Simulation summary

With B3LYP, we obtain for Bi2WO6 [Pca21] a volume of 14.9 Å³/atom. Experiment gives it a volume of 13.55 Å³/atom (diffraction). With hybrid DFT (HSE06), we obtain for La2ZrS5 [No. 62] a volume of 21.9 Å³/atom. Measurements on it find a volume of 21.71 Å³/atom (100 K, diffraction).